First-principles data

formula  symmetry  experiment  functional  remark  result
rhombohedral NaIrO3  #148  -  DFT (r2SCAN)  -  site magnetic moment (max.) 0.44 μB; saturation magnetic polarisation J_s 0.00 T; E(lowest non-FM order) − E(FM) -16 meV per magnetic atom
hexagonal Th3MnSi5  #189  -  DFT (r2SCAN)  -  site magnetic moment (max.) 3.05 μB; saturation magnetic polarisation J_s 0.00 T; modulus of the electron spin polarization P(E_F) 0.00 %; E(lowest non-FM order) − E(FM) -9 meV per magnetic atom
monoclinic Mn4CoSb4  #12  -  DFT (r2SCAN)  -  site magnetic moment (max.) 3.74 μB; saturation magnetic polarisation J_s 1.04 T; modulus of the electron spin polarization P(E_F) 35 %; E(lowest non-FM order) − E(FM) 23.7 meV per magnetic atom
orthorhombic TiCo4Ni5  #65  -  DFT (r2SCAN)  the magnetic order is undecided  site magnetic moment (max.) 2.03 μB; saturation magnetic polarisation J_s 0.96 T; modulus of the electron spin polarization P(E_F) 41 %; E(lowest non-FM order) − E(FM) 1.9 meV per magnetic atom
orthorhombic KGd(CO3)2  #26  -  DFT (r2SCAN)  the magnetic order is undecided  site magnetic moment (max.) 6.87 μB; saturation magnetic polarisation J_s 0.65 T; E(lowest non-FM order) − E(FM) 0.0 meV per magnetic atom
orthorhombic CrTiSbO6  #35  -  r2SCAN+U  -  site magnetic moment (max.) 2.43 μB; saturation magnetic polarisation J_s 0.00 T; E(lowest non-FM order) − E(FM) -2 meV per magnetic atom
tetragonal Pt2NiAl  #123  -  DFT (r2SCAN)  -  site magnetic moment (max.) 0.70 μB; saturation magnetic polarisation J_s 0.18 T; modulus of the electron spin polarization P(E_F) 52 %; E(lowest non-FM order) − E(FM) 13 meV per magnetic atom
monoclinic BaSc2Zr2C3  #11  -  DFT (r2SCAN)  -  site magnetic moment (max.) 0.12 μB; saturation magnetic polarisation J_s 0.00 T; modulus of the electron spin polarization P(E_F) 0.00 %
triclinic NiFeTi2O6  #1  -  r2SCAN+U  -  site magnetic moment (max.) 3.40 μB; saturation magnetic polarisation J_s 0.00 T; E(lowest non-FM order) − E(FM) -2 meV per magnetic atom
tetragonal LuCu2O4  #88  -  r2SCAN+U+rVV10  -  site magnetic moment (max.) 0.64 μB
tetragonal CoIr6Al  #123  -  DFT (r2SCAN)  -  site magnetic moment (max.) 2.02 μB; saturation magnetic polarisation J_s 0.30 T; modulus of the electron spin polarization P(E_F) 3 %; E(lowest non-FM order) − E(FM) 15 meV per magnetic atom
monoclinic Ba2CoO4  #14  ordered moment 2.69 μB (monoclinic, single crystal, for Co, 5 K, single-crystal neutron diffraction)  r2SCAN+U  -  site magnetic moment (max.) 2.94 μB; saturation magnetic polarisation J_s 0.00 T; E(lowest non-FM order) − E(FM) -9 meV per magnetic atom